With DFT (r2SCAN), we obtain for CsRbPb2F6 (No. 38) a highest Γ-point phonon frequency without LO–TO splitting of 397 cm^-1, a dominant Raman peak position (120–400 cm⁻¹ window) of 254 cm^-1, a Raman scattering efficiency of the strongest peak in the 120–400 cm⁻¹ range of 42.2 10⁻⁹ per cm and steradian, a total Raman scattering efficiency in the 120–400 cm⁻¹ range (excluding LO modes) of 102.7 10⁻⁹ per cm and steradian and an integrated intensity of the strongest Raman peak between 120 and 400 cm⁻¹ relative to the whole spectrum of 27 %.
Calculations on KSnCl3 (P212121) with r²SCAN+rVV10 yield a highest Γ-point phonon frequency without LO–TO splitting of 287 cm^-1, a dominant Raman peak position (120–400 cm⁻¹ window) of 283 cm^-1, a Raman scattering efficiency of the strongest peak in the 120–400 cm⁻¹ range of 423.0 10⁻⁹ per cm and steradian, a total Raman scattering efficiency in the 120–400 cm⁻¹ range (excluding LO modes) of 857.2 10⁻⁹ per cm and steradian and an integrated intensity of the strongest Raman peak between 120 and 400 cm⁻¹ relative to the whole spectrum of 27 %.
Calculations on K2CoTlH6 (Fm-3m) with DFT (r2SCAN) yield a highest Γ-point phonon frequency without LO–TO splitting of 1721 cm^-1, a frequency of the most intense IR-active mode of 1301 cm^-1, a fraction of the total IR intensity in the strongest line of 93 %, an IR intensity of the strongest mode of 41008 km/mol per formula unit and a total IR intensity per unit volume of 338.26 km/mol per Å³.
With DFT (r2SCAN), we obtain for SrB2S4 (R-3) a highest Γ-point phonon frequency without LO–TO splitting of 948 cm^-1, a Raman scattering efficiency of the strongest peak in the 120–400 cm⁻¹ range of 133.5 10⁻⁹ per cm and steradian, a total Raman scattering efficiency in the 120–400 cm⁻¹ range (excluding LO modes) of 492.9 10⁻⁹ per cm and steradian and an integrated intensity of the strongest Raman peak between 120 and 400 cm⁻¹ relative to the whole spectrum of 9 %.
With DFT (r2SCAN), we obtain for BaHgO2 (No. 166) a highest Γ-point phonon frequency without LO–TO splitting of 643 cm^-1, a dominant Raman peak position (120–400 cm⁻¹ window) of 197 cm^-1, a Raman scattering efficiency of the strongest peak in the 120–400 cm⁻¹ range of 581.5 10⁻⁹ per cm and steradian, a total Raman scattering efficiency in the 120–400 cm⁻¹ range (excluding LO modes) of 581.5 10⁻⁹ per cm and steradian and an integrated intensity of the strongest Raman peak between 120 and 400 cm⁻¹ relative to the whole spectrum of 61 %.
With DFT (r2SCAN), we obtain for RaPdH2 (No. 127) a highest Γ-point phonon frequency without LO–TO splitting of 1581 cm^-1.
Calculations on CsMgBr3 (No. 194) with r²SCAN+rVV10 yield a highest Γ-point phonon frequency without LO–TO splitting of 335 cm^-1, a dominant Raman peak position (120–400 cm⁻¹ window) of 160 cm^-1, a Raman scattering efficiency of the strongest peak in the 120–400 cm⁻¹ range of 102.3 10⁻⁹ per cm and steradian, a total Raman scattering efficiency in the 120–400 cm⁻¹ range (excluding LO modes) of 102.3 10⁻⁹ per cm and steradian and an integrated intensity of the strongest Raman peak between 120 and 400 cm⁻¹ relative to the whole spectrum of 66 %.
Calculations on Li3YBi2 (No. 164) with DFT (r2SCAN) yield a highest Γ-point phonon frequency without LO–TO splitting of 370 cm^-1, a min. optical phonon freq. of 69 cm^-1 and a root mean square phonon frequency ω_rms of 217 cm^-1.
With r²SCAN+rVV10, we obtain for orthorhombic SiS2 a highest Γ-point phonon frequency without LO–TO splitting of 623 cm^-1, a ν (strongest Raman line) of 433 cm^-1, a Raman efficiency of the most intense line above 50 cm⁻¹ of 658.7 10⁻⁹ per cm and steradian, a differential Raman cross-section per unit volume summed over all non-LO lines above 50 cm⁻¹ of 1286.2 10⁻⁹ per cm and steradian and an integrated intensity of the strongest Raman peak relative to the total above 50 cm⁻¹ (LO modes excluded) of 51 %. In the lab, SiS2 (Ibam) shows a highest zone-centre phonon of 630 cm⁻¹ (bulk chain structure of edge-sharing tetrahedra, Raman).
With r²SCAN+rVV10, we obtain for CdCl2-type MgCl2 a highest Γ-point phonon frequency without LO–TO splitting of 350 cm^-1, a dominant Raman peak position (120–400 cm⁻¹ window) of 247 cm^-1, a Raman scattering efficiency of the strongest peak in the 120–400 cm⁻¹ range of 96.9 10⁻⁹ per cm and steradian, a total Raman scattering efficiency in the 120–400 cm⁻¹ range (excluding LO modes) of 103.9 10⁻⁹ per cm and steradian and an integrated intensity of the strongest Raman peak between 120 and 400 cm⁻¹ relative to the whole spectrum of 93 %.
Calculations on Li5Tl2 (No. 166) with DFT (r2SCAN) yield a highest Γ-point phonon frequency without LO–TO splitting of 346 cm^-1, a min. optical phonon freq. of 47 cm^-1 and a root mean square phonon frequency ω_rms of 236 cm^-1.
With DFT (r2SCAN), we obtain for Rb2Sr(TeO3)2 (No. 166) a highest Γ-point phonon frequency without LO–TO splitting of 768 cm^-1.
Calculations on wolframite-type ScTaO4 with DFT (r2SCAN) yield a highest Γ-point phonon frequency without LO–TO splitting of 831 cm^-1, a dominant Raman peak position (120–400 cm⁻¹ window) of 370 cm^-1, a Raman scattering efficiency of the strongest peak in the 120–400 cm⁻¹ range of 142.8 10⁻⁹ per cm and steradian, a total Raman scattering efficiency in the 120–400 cm⁻¹ range (excluding LO modes) of 359.0 10⁻⁹ per cm and steradian and an integrated intensity of the strongest Raman peak between 120 and 400 cm⁻¹ relative to the whole spectrum of 14 %.
With r²SCAN+rVV10, we obtain for γ-SnF2 a highest Γ-point phonon frequency without LO–TO splitting of 448 cm^-1, a dominant Raman peak position (120–400 cm⁻¹ window) of 368 cm^-1, a Raman scattering efficiency of the strongest peak in the 120–400 cm⁻¹ range of 104.9 10⁻⁹ per cm and steradian, a total Raman scattering efficiency in the 120–400 cm⁻¹ range (excluding LO modes) of 156.3 10⁻⁹ per cm and steradian and an integrated intensity of the strongest Raman peak between 120 and 400 cm⁻¹ relative to the whole spectrum of 27 %.
With DFT (r2SCAN), we obtain for BaVO3F (Pnma) a highest Γ-point phonon frequency without LO–TO splitting of 995 cm^-1, a dominant Raman peak position (120–400 cm⁻¹ window) of 286 cm^-1, a Raman scattering efficiency of the strongest peak in the 120–400 cm⁻¹ range of 136.3 10⁻⁹ per cm and steradian, a total Raman scattering efficiency in the 120–400 cm⁻¹ range (excluding LO modes) of 678.4 10⁻⁹ per cm and steradian and an integrated intensity of the strongest Raman peak between 120 and 400 cm⁻¹ relative to the whole spectrum of 5 %.
With DFT (r2SCAN), we obtain for NbOCl3·H2O (No. 11) a highest Γ-point phonon frequency without LO–TO splitting of 3619 cm^-1, a dominant Raman peak position (700–1400 cm⁻¹ window) of 708 cm^-1, a Raman scattering efficiency of the strongest peak in the 700–1400 cm⁻¹ range of 1812.5 10⁻⁹ per cm and steradian, a total Raman scattering efficiency in the 700–1400 cm⁻¹ range (excluding LO modes) of 1813.1 10⁻⁹ per cm and steradian and an integrated intensity of the strongest Raman peak between 700 and 1400 cm⁻¹ relative to the whole spectrum of 57 %.
Calculations on LaLu5Os2Rh2 (P4/mmm) with DFT (r2SCAN) yield a highest Γ-point phonon frequency without LO–TO splitting of 167 cm^-1, a min. optical phonon freq. of 27 cm^-1 and a frequency ω for in-phase motion of lanthanum and its periodic copies of 56 cm^-1.
With DFT (r2SCAN), we obtain for CaCu2Cd3 (No. 191) a highest Γ-point phonon frequency without LO–TO splitting of 208 cm^-1, a min. optical phonon freq. of 43 cm^-1 and a frequency ω for in-phase motion of calcium and its periodic copies of 125 cm^-1.
Calculations on Zr(HPO3)2 (No. 164) with vdW-DF3-opt2 yield a highest Γ-point phonon frequency without LO–TO splitting of 2447 cm^-1 and a dominant Raman peak position (700–1400 cm⁻¹ window) of 1034 cm^-1.
Calculations on ScNiSi3 (No. 65) with DFT (r2SCAN) yield a highest Γ-point phonon frequency without LO–TO splitting of 492 cm^-1, a min. optical phonon freq. of 102 cm^-1 and a frequency ω for in-phase motion of scandium and its periodic copies of 195 cm^-1.
With DFT (r2SCAN), we obtain for Li2OsSi (P4/nmm) a highest Γ-point phonon frequency without LO–TO splitting of 473 cm^-1, a min. optical phonon freq. of 94 cm^-1 and a root mean square phonon frequency ω_rms of 319 cm^-1.
Calculations on CaRh2P2 (No. 139) with DFT (r2SCAN) yield a highest Γ-point phonon frequency without LO–TO splitting of 400 cm^-1, a min. optical phonon freq. of 90 cm^-1 and a root mean square phonon frequency ω_rms of 224 cm^-1.
Calculations on CaGdFeH6 (No. 216) with DFT (r2SCAN) yield a highest Γ-point phonon frequency without LO–TO splitting of 1515 cm^-1, a min. optical phonon freq. of 158 cm^-1 and a frequency ω for in-phase motion of hydrogen and its periodic copies of 1071 cm^-1.
With DFT (r2SCAN), we obtain for LiGeBr3 (No. 161) a highest Γ-point phonon frequency without LO–TO splitting of 274 cm^-1, a dominant Raman peak position (120–400 cm⁻¹ window) of 141 cm^-1, a Raman scattering efficiency of the strongest peak in the 120–400 cm⁻¹ range of 813.5 10⁻⁹ per cm and steradian, a total Raman scattering efficiency in the 120–400 cm⁻¹ range (excluding LO modes) of 2504.3 10⁻⁹ per cm and steradian and an integrated intensity of the strongest Raman peak between 120 and 400 cm⁻¹ relative to the whole spectrum of 23 %.
With DFT (r2SCAN), we obtain for dolomite CaMg(CO3)2 (No. 148) a highest Γ-point phonon frequency without LO–TO splitting of 1453 cm^-1, a dominant Raman peak position (120–400 cm⁻¹ window) of 307 cm^-1, a Raman scattering efficiency of the strongest peak in the 120–400 cm⁻¹ range of 24.7 10⁻⁹ per cm and steradian, a total Raman scattering efficiency in the 120–400 cm⁻¹ range (excluding LO modes) of 39.9 10⁻⁹ per cm and steradian and an integrated intensity of the strongest Raman peak between 120 and 400 cm⁻¹ relative to the whole spectrum of 28 %. When CaMg(CO3)2 (R-3) is measured, the highest zone-centre phonon is 1441 cm⁻¹ (295 K, Raman).
Calculations on Li8BaPd (No. 225) with DFT (r2SCAN) yield a highest Γ-point phonon frequency without LO–TO splitting of 430 cm^-1, a min. optical phonon freq. of 14 cm^-1 and a frequency ω for in-phase motion of barium and its periodic copies of 51 cm^-1.
Calculations on SrGa2S4 (I-4) with DFT (r2SCAN) yield a highest Γ-point phonon frequency without LO–TO splitting of 380 cm^-1, a dominant Raman peak position (120–400 cm⁻¹ window) of 261 cm^-1, a Raman scattering efficiency of the strongest peak in the 120–400 cm⁻¹ range of 579.3 10⁻⁹ per cm and steradian, a total Raman scattering efficiency in the 120–400 cm⁻¹ range (excluding LO modes) of 1108.7 10⁻⁹ per cm and steradian and an integrated intensity of the strongest Raman peak between 120 and 400 cm⁻¹ relative to the whole spectrum of 49 %.
Calculations on LiSrH2I (No. 99) with DFT (r2SCAN) yield a highest Γ-point phonon frequency without LO–TO splitting of 977 cm^-1, a frequency of the most intense IR-active mode of 559 cm^-1, a fraction of the total IR intensity in the strongest line of 48 %, an IR intensity of the strongest mode of 2889 km/mol per formula unit and a total IR intensity per unit volume of 54.67 km/mol per Å³.
With DFT (r2SCAN), we obtain for K3WO3(PO4) (C2/m) a highest Γ-point phonon frequency without LO–TO splitting of 1147 cm^-1, a dominant Raman peak position (120–400 cm⁻¹ window) of 363 cm^-1, a Raman scattering efficiency of the strongest peak in the 120–400 cm⁻¹ range of 21.6 10⁻⁹ per cm and steradian, a total Raman scattering efficiency in the 120–400 cm⁻¹ range (excluding LO modes) of 101.1 10⁻⁹ per cm and steradian and an integrated intensity of the strongest Raman peak between 120 and 400 cm⁻¹ relative to the whole spectrum of 7 %.
With r²SCAN+rVV10, we obtain for ScSnCl4F (No. 5) a highest Γ-point phonon frequency without LO–TO splitting of 457 cm^-1, a dominant Raman peak position (120–400 cm⁻¹ window) of 286 cm^-1, a Raman scattering efficiency of the strongest peak in the 120–400 cm⁻¹ range of 140.0 10⁻⁹ per cm and steradian, a total Raman scattering efficiency in the 120–400 cm⁻¹ range (excluding LO modes) of 382.4 10⁻⁹ per cm and steradian and an integrated intensity of the strongest Raman peak between 120 and 400 cm⁻¹ relative to the whole spectrum of 18 %.
With r²SCAN+rVV10, we obtain for Cs2LiAlCl6 (No. 225) a highest Γ-point phonon frequency without LO–TO splitting of 335 cm^-1, a dominant Raman peak position (120–400 cm⁻¹ window) of 293 cm^-1, a Raman scattering efficiency of the strongest peak in the 120–400 cm⁻¹ range of 50.8 10⁻⁹ per cm and steradian, a total Raman scattering efficiency in the 120–400 cm⁻¹ range (excluding LO modes) of 80.1 10⁻⁹ per cm and steradian and an integrated intensity of the strongest Raman peak between 120 and 400 cm⁻¹ relative to the whole spectrum of 59 %.
With DFT (r2SCAN), we obtain for Na3Ir(NO2)6 (No. 166) a highest Γ-point phonon frequency without LO–TO splitting of 1492 cm^-1, a frequency of the most intense IR-active mode of 1460 cm^-1, a fraction of the total IR intensity in the strongest line of 42 %, an IR intensity of the strongest mode of 3543 km/mol per formula unit and a total IR intensity per unit volume of 31.59 km/mol per Å³.